First-principles data

r2SCAN run on F5 I1 Li2 Sr2 (No. 129) finished: volume = 17 Å³/atom
r²SCAN+U run on Mg3CdV2F12 (Cmm2), (201) surface (remark: may be polar) finished: surface energy = 0.8 J/m2
r2SCAN run on Mg1 Rh2 Zr1 (No. 194) finished: magnetic moment = 0.0 μB/atom
DD-RSH-CAM with spin-orbit coupling run on Ga1 Li1 Mg2 N4 Sr2 (No. 12) finished: calculated excess of the least direct gap over the band gap by DD-RSH-CAM = 0.00 eV
RPBE run on (001)-oriented Mo1 O4 Ta1 surface (No. 60) finished: adsorption energy of H by RPBE = 0.26 eV
r2SCAN run on (111)-oriented Al1 Si1 Zr1 surface (No. 63) finished: work function = 4.1 eV
PET-MAD corrected by r²SCAN, by classical dynamics run on Zn3 Zr1 (No. 194), temperature: 1000 finished: mean linear thermal expansion from 300 K to 1000 K in dynamics under a potential corrected by DFT = 16.2 10⁻⁶/K
r2SCAN run on Ge1 N2 Zn1 (No. 115) finished: shear modulus = 104 GPa, Young's modulus = 264 GPa
r2SCAN run on TbLu3Fe4Si8 (Pmm2) finished: density = 7.26 g/cm³, energy above competing phases = 56 meV/atom, states at Fermi level = 0.28 per eV per atom
r2SCAN run on (211)-oriented B2 HfRu surface (No. 221) finished: surface energy = 2.7 J/m2
r2SCAN run on (100)-oriented body-centered cubic V surface finished: work function = 3.7 eV [lab value: V (Im-3m): work function = 4.3 eV]
r²SCAN+rVV10 run on Tl2S (P63/mmc), (0001) surface finished: ionization potential = 4.5 eV